DFT (LDA) gives HfMoSe3Te (P3m1) a near-Fermi-level density of states (DOS, window half-width ≈ 0.2 eV) of 0.337 states/eV per atom.
DFT-PBEsol gives GeSi3O8 (P-4m2) a computed minimum direct band gap of 4.799 eV.
r2SCAN+rVV10 gives ZrSSe (P-3m1) an average volume per atom of 24.2 Å³ per atom.
DFT-PBE gives a sheet of Sb2Te2Se (+2% biaxial strain in its plane) a VBM depth below vacuum of 5.00 eV.
rev-vdW-DF2 gives FeBr2 (P42/mnm) (remark: not the ground state) a calculated density of 4.914 g/cm3, a mean NN distance of 2.576 Å, an a of 6.216 Å, a unit cell dimension c of 3.773 Å and a mean distance d_avg of the 4 nearest atoms from the Fe site of 2.576 Å. Measurements on FeBr2 (P-3m1) find a density of 4.636 g/cm³ (298 K).
DFT-PBE gives LiTiWO5 (Amm2) (remark: doubtful: it includes the strain energy of another functional's geometry) an E_f of -2.41 eV per atom.
DFT (r2SCAN) gives cubic barium metatitanate ((001) in-plane biaxial strain of -0.75%) a hole eff. mass (directional harmonic avg.) of 1.119 mₑ.
HSEsol gives LuScSi2O7 (C2) a computed minimum direct band gap of 6.647 eV.
PET-OMat-S (machine-learned potential) gives SnC (tin monocarbide) (Cm) an average volume per atom of 19.0 Å³ per atom.
DFT-PBEsol gives TiNbRu4Al2 (P4/mmm) ((001) in-plane biaxial strain of +1%) a near-Fermi-level density of states (DOS, window half-width ≈ 0.2 eV) of 0.630 states/eV per atom, a strain energy of 3.320 meV/atom and an average in-plane stress (tensile positive) of 4.086 GPa.
DFT-PBE gives MgGeN2 (magnesium germanium nitride) (R3m) a lowest zone-center optical phonon frequency (negative if imaginary) of 150.4 cm⁻¹.
HSE06@PBE predicts that KNaF2 (R-3m) has a computed band-gap energy of 8.05 eV.
PET-OMat-S (machine-learned potential) predicts that Ti2BSn (P63/mmc) has an E_f of -0.52 eV per atom.
DFT-PBE gives TiSiO4 (titanium orthosilicate) (Cmmm) ((001) in-plane biaxial strain of -1%) an a of 6.233 Å, a b of 6.297 Å, a unit cell dimension c of 2.822 Å, a calculated density of 4.197 g/cm3, a mean NN distance of 1.831 Å and a d_min(O–first shell) of 1.805 Å.
PET-MAD-S 1.6 (machine-learned potential) predicts that PtPdSi (Amm2) ((001) in-plane biaxial strain of +1.6%) has an average volume per atom of 14.6 Å³ per atom.
DFT-PBE predicts that Ti2Si (R-3m) has a lowest zone-center optical phonon frequency (negative if imaginary) of 241.7 cm⁻¹.
DFT-PBEsol predicts that Cd4SSe2Te (Pm) has an average volume per atom of 28.6 Å³ per atom.
DFT (r2SCAN) predicts that CaPbZrNbO6 (P4mm) (at 5 GPa) has a near-Fermi-level density of states (DOS, window half-width ≈ 0.2 eV) of 0.304 states/eV per atom.
DFT-PBE predicts that ZrO2 (zirconium(IV) oxide) (Pca21) (remark: doubtful: it includes the strain energy of another functional's geometry) has an E_f of -3.43 eV per atom. Experiment gives ZrO2 (monoclinic, P21/c) a formation enthalpy of -261.5 kcal/mol (298 K).
MACE-MPA-0 (machine-learned potential) gives PbCaHf2O6 (I-42m) an E_f of -3.12 eV per atom.
DFT (r2SCAN) predicts that β-Li2SO4 (P21/c) has an average volume per atom of 11.7 Å³ per atom. Measurements on Li2SO4 (P21/c) find a volume of 11.70 Å³/atom (diffraction).
LDA (VWN) predicts that CuZr (Pm-3m) has a near-Fermi-level density of states (DOS, window half-width ≈ 0.2 eV) of 1.396 states/eV per atom, an average Fermi velocity of 2.966 10⁵ m/s and a maximum site-projected spin moment of 0.000 Bohr magnetons.
optB86b-vdW gives LiNbS3 (R3c) ((0001) in-plane biaxial strain of -4.5%) a computed band-gap energy of 0.72 eV.
DFT-PBE gives TiCrO3 (R3c) a computed band-gap energy of 0.00 eV.